Simulation summary

When B2NP (P3m1, #156) is calculated with LDA, the hole conductivity effective mass (directional harmonic mean) is 0.330 m_0, the modulus of rigidity (Hill average) is 205.2 GPa, the Young's modulus (Voigt–Reuss–Hill average) is 474.4 GPa, the c11 is 494.5 GPa and the c12 is 88.89 GPa. When WSnO5 (Pmn21, #31) is calculated with WC, the m_e* is 0.60 m_0. We ran LDA on lanthanum scandate (LaScO3) (P3m1, #156) and found that its cell volume per atom is 13.3 Å³/atom. Measurements on LaScO3 (Pnma) find a volume of 13.31 Å³/atom (diffraction). We ran SevenNet-0 (machine-learned potential) on GaAl5N4As2 (P31m, #157) and found that its formation energy per atom is -0.62 eV atom⁻¹. We ran PBEsol on MoGeSi (I4mm) (+2% biaxial strain in the (001) plane) and found that its cell volume per atom is 14.8 Å³/atom. We ran PBEsol on wurtzite indium(III) antimonide and found that its cell volume per atom is 34.2 Å³/atom. Measurements on InSb (F-43m) find a volume of 33.98 Å³/atom (diffraction). We ran PBEsol on NbScC2 (R-3m, #166) (-3% biaxial strain in the (11-20) plane, other dimensions held) and found that its average distance from each atom to its closest neighbor is 2.173 Å, its distance from scandium to the closest atom in its first coordination shell is 2.220 Å and its longest Sc bond length in the first coordination shell is 2.256 Å. When orthorhombic perovskite scandium aluminate (-1.5% biaxial strain in the (010) plane) is calculated with PBEsol, the cell volume per atom is 9.1 Å³/atom. Experimentally, unstrained ScAlO3 (Pnma) has a volume of 9.30 Å³/atom (293 K, diffraction). We ran SevenNet-0 (machine-learned potential) on SnGe2Se3 (Cm) (+1.6% biaxial strain in the (001) plane, other dimensions held) and found that its strain energy is 3.078 meV atom⁻¹ and its average of the two in-plane principal stresses (tension taken as positive) is 1.089 GPa. When NaCl-type silver(I) chloride is calculated with PBE+D3(BJ), the cell volume per atom is 21.2 Å³/atom. Experiment gives it a volume of 21.33 Å³/atom (diffraction). We ran PBE+U on Zn23Eu6Si (Fm-3m, #225) and found that its cell volume per atom is 19.6 Å³/atom. When Ca3HgO4 (P4/mmm) is calculated with r2SCAN+rVV10, the m_e* is 0.35 m_0. We ran r2SCAN on ZrW4N5 (I4/m, #87) (at 3 GPa) and found that its D(E) averaged from about 0.2 eV below to about 0.2 eV above E_F is 0.327 states/eV per atom. We ran PET-OMat-S (machine-learned potential) on LuLaS3 (P3m1, #156) and found that its lowest q = 0 optical phonon frequency ν_opt (minus sign if imaginary) is 62.69 cm⁻¹. When FeMgO2 (R-3m, #166) is calculated with PET-OMat-S (machine-learned potential), the lowest q = 0 optical phonon frequency ν_opt (minus sign if imaginary) is 190.5 cm⁻¹. When zirconium germanate (ZrGeO4) (P2/c, #13) is calculated with rigid-ion Morse (force field), the cell volume per atom is 12.2 Å³/atom. As measured, ZrGeO4 (I41/a) has a volume of 10.41 Å³/atom (diffraction).